Calculated properties

We ran hybrid DFT (HSE06) on Cd3ZnTe2S2 (space group No. 25) and found that its mean atomic volume is 28.5 Å³ per atom.
When Al3BP3Sb (space group P3m1) is calculated with DFT-PBEsol, the mean atomic volume is 19.9 Å³ per atom.
We ran evGW0@r2SCAN on HfGeO4 (hafnium germanate) (space group No. 65) ((001) plane strained biaxially by +1%) and found that its theoretical smallest direct gap is 3.849 eV.
When SnGeSiN4 (space group Imma) is calculated with DFT (r2SCAN) (remark: without LO-TO splitting), the top zone-centre optical mode is 842 1/cm.
We ran DD-r2SCANH on Mg3ZnO4 (space group P-43m) (at 4 GPa) and found that its theoretical smallest direct gap is 6.138 eV.
We ran DFT-PBEsol on InAl5P3Bi3 (space group No. 156) (in the unit cell of InAl5P3Sb3) and found that its density of states within about 0.4 eV of the Fermi energy is 0.170 states/eV per atom.
When Zn2ZrN2 (space group No. 164) is calculated with DFT-PBEsol, the mean atomic volume is 12.3 Å³ per atom.
We ran DFT-PBEsol on Al5P4Sb (space group No. 82) and found that its static dielectric constant ε_0 is 11.4.
We ran DFT (r2SCAN) on Sr2TiO3F2 (space group P4/nmm) and found that its orientationally averaged effective hole mass (harmonic average) is 1.473 m_e.
In experiments on NiSbSe (P213), the volume is 18.79 Å³/atom (diffraction). When NiSbSe (space group No. 31) is calculated with DFT-PBEsol, the mean atomic volume is 19.0 Å³ per atom.
We ran WC on BaRhCoP2 (space group I-4m2) and found that its enthalpy of formation is -0.94 eV atom⁻¹.
When Rb3In2I5 (space group No. 12) is calculated with HSEsol, the theoretical smallest direct gap is 3.172 eV.